Simulation summary

compound & symmetry & system & method & remark & enthalpy of formation [eV atom⁻¹] & experiment \\
\hline
monoclinic V$_2$TaMoC$_4$ & C2/m & - & PBE & doubtful: it includes the strain energy of another functional's geometry & -0.38 & - \\
monoclinic AlGa$_3$Sb$_3$As & Cm & - & MACE-MPA-0 (machine-learned potential) & - & -0.20 & - \\
CdZn4SSe4 & Imm2 & - & PET-MAD-S 1.6 (machine-learned potential) & - & -0.87 & - \\
monoclinic Pb$_6$SiC$_5$ & Cm & - & r2SCAN & - & 1.08 & - \\
rhombohedral PdNiSi$_4$ & R$\bar{3}$m & - & optB86b-vdW & doubtful: it includes the strain energy of another functional's geometry & -0.23 & - \\
Tl2InScF6 & Fm-3m & - & PBEsol & - & -2.53 & - \\
rhombohedral SnPb$_4$SeTe$_4$ & R3m & - & MACE-MPA-0 (machine-learned potential) & doubtful: it includes the strain energy of another functional's geometry & -0.42 & - \\
SnO2 & C2/c & - & PBEsol & - & -1.45 & SnO2 (rutile, P42/mnm): formation enthalpy -138.8 kcal/mol \\
trigonal La$_3$YO$_6$ & P3m1 & - & r2SCAN & doubtful: it includes the strain energy of another functional's geometry & -3.76 & - \\
cubic NaMgF$_3$ & Pm$\bar{3}$m & - & PBE+D3(BJ) & - & -3.26 & NaMgF3 (Pnma): formation enthalpy -1702 kJ/mol (powder, 298 K, precipitation calorimetry) \\
cubic MnCoNiGe & F$\bar{4}$3m & - & r2SCAN & doubtful: it includes the strain energy of another functional's geometry & -0.32 & - \\
orthorhombic InGa$_3$P$_3$Sb & Pmm2 & - & PBEsol+D3(BJ) & doubtful: it includes the strain energy of another functional's geometry & -0.18 & - \\
HfTiSi2 & P21/m & - & PBE & - & -0.79 & - \\
orthorhombic Hg$_5$SSe$_3$Te & Imm2 & - & LDA & doubtful: it includes the strain energy of another functional's geometry & -0.17 & - \\
monoclinic HfTi$_3$Si$_2$Ge$_2$ & Pm & - & PET-MAD-S 1.6 (machine-learned potential) & - & -0.70 & - \\
tetragonal La$_2$TiAlSe$_6$ & P4/mmm & - & PBE & - & -1.21 & - \\
CaZrPd6Si4 & P6/mmm & - & PBE & - & -0.59 & - \\
orthorhombic SrCaZrTiO$_6$ & Pmm2 & - & PBEsol & - & -3.28 & - \\
tetragonal double perovskite WCdSr$_2$O$_6$ & - & - & r2SCAN & - & -2.62 & - \\
V3Ga & Cmmm & - & LAK & - & -0.14 & - \\
monoclinic NiPdGeSi & Pm & - & r2SCAN & - & -0.40 & - \\
Pb3HfSn2S9 & Cmmm & - & rVV10 & doubtful: it includes the strain energy of another functional's geometry & -0.54 & - \\
Ca2GeO4 & P21/c & - & r2SCAN & - & -2.76 & - \\
tetragonal In$_3$AsSb$_2$ & I$\bar{4}$m2 & - & r²SCAN+D3(BJ) & - & -0.24 & - \\
rhombohedral RhCu$_3$ & R$\bar{3}$m & - & PET-OMat-S (machine-learned potential) & - & 0.03 & - \\
orthorhombic In$_2$B$_3$P$_5$ & Imm2 & - & r²SCAN+rVV10 & doubtful: it includes the strain energy of another functional's geometry & -0.11 & - \\
trigonal ordered Ga$_{0.5}$Al$_{0.5}$N & P3m1 & P3m1-type order, 17% pairs of dissimilar atoms & revPBE & - & -0.73 & - \\
trigonal ordered AlAs$_{0.5}$Sb$_{0.5}$ & P3m1 & - & LDA+SOC & - & -0.27 & - \\
hexagonal Cr$_4$GaAlC$_2$ & P$\bar{6}$m2 & - & PBEsol & - & -0.22 & - \\
orthorhombic NbTaV$_2$Si$_4$ & Pmmm & - & PET-MAD-S 1.6 (machine-learned potential) & - & -0.24 & - \\
SnGe3 & Cmcm & - & PBE & - & 0.03 & - \\
alpha-MoSi$_2$ & I4/mmm & - & PBE & - & -0.49 & formation enthalpy -131.9 kJ/mol (298 K) \\